DFT results

We ran PBEsol+DMFT on V$_2$CoS$_4$ [C2/m] and found that its long-time d-shell moment in the paramagnet (maximum over sites) is 0.356 μB, its instantaneous d-shell moment (maximum over sites) is 1.850 μB and its quasiparticle mass renormalisation is 1.467.
We ran PBEsol on the (311) surface of alpha-Sn [Fd-3m] (9.9 Å film, hydrogen-capped) and found that its theoretical E$_{gap}$ is 0.66 eV. Experimentally, bulk Sn (Fd-3m) has a band gap of 0 eV (at an unstated temperature).
When a substitutional Pb impurity at the In site in InKCs$_2$Cl$_6$ [Fm$\bar{3}$m] (1-in-4 replacement) is calculated with LDA (remark: doubtful), the cell spin magnetic moment is 0.000 μB and the highest spin magnetic moment among all atomic sites is 0.000 μB.
When the (010) surface of In$_3$P$_2$As [Cc] (6.3 Å thin film) is calculated with HSE06, the theoretical E$_{gap}$ is 1.23 eV.
When a neutral Sr monovacancy in Ga$_2$Ca$_2$Sr [P4/mbm] (30-atom supercell, elemental reference states) is calculated with PBEsol (remark: doubtful), the formation enthalpy is 1.10 eV.
We ran HSE06 on a substitutional Cd impurity at the Mg site in ZnNiHfMg [F$\bar{4}$3m] (1-in-8 replacement) and found that its energy of substitution is 0.15 eV.
We ran PBEsol on Zr substituting for Ti in TiV5W2 [I4/mmm] (1 in 4) and found that its energy of substitution is 0.70 eV.
When a neutral Ni vacancy in Zr4NiCu [I422] (24-atom cell) is calculated with TASK, the near-Fermi-level density of states (DOS, window half-width ≈ 0.4 eV) is 0.999 states/eV per atom.
When a neutral Mg monovacancy (site 1 of 3) in AlAg$_6$Mg$_5$ [C2/m] (24 atoms per supercell) is calculated with r2SCAN (remark: doubtful: the result may have an error that comes from the set-up or the analysis), the average nearest-neighbor outward relaxation at the defect site is -0.086 Å.
We ran LDA on a substitutional Al impurity at the S site in beta-GaS (1-in-16 replacement) (remark: doubtful: it includes the strain energy of another functional's geometry) and found that its energy of substitution is 3.75 eV.
When 2H-NbS2 [P63/mmc] is calculated with PBEsol+DMFT, the long-time d-shell moment in the paramagnet (maximum over sites) is 0.249 μB and the instantaneous d-shell moment (maximum over sites) is 1.692 μB.
We ran PBEsol on the neutral Zn interstitial in spinel In$_2$CdO$_4$ [Fd$\bar{3}$m] (28-atom supercell, elemental reference states) (remark: doubtful) and found that its formation enthalpy is 2.23 eV.
When a neutral Pd vacancy in MnPd3 [P63/mmc] (24-atom cell) is calculated with r2SCAN, the average nearest-neighbor outward relaxation at the defect site is -0.034 Å and the greatest distance moved by any host atom is 0.055 Å.
We ran r2SCAN on the (11$\bar{2}$0) surface of GaPtCa [P$\bar{6}$m2] (10.7 Å thin film) and found that its nearest-neighbor distance averaged over all atoms is 2.650 Å, its geometric slab thickness excluding atomic radii is 8.695 Å and its minimum nearest-neighbour distance is 2.395 Å.
We ran HSE06 on the (100) surface of Fe$_3$N$_2$ [Pnma] (8.5 Å thin film) (remark: doubtful) and found that its work function is 3.47 eV.
We ran r2SCAN on a neutral La monovacancy (next to 1 In and 5 Te) in InLa$_5$Te$_4$ [I4/m] (30-atom supercell, elemental reference states) and found that its formation enthalpy is 2.51 eV.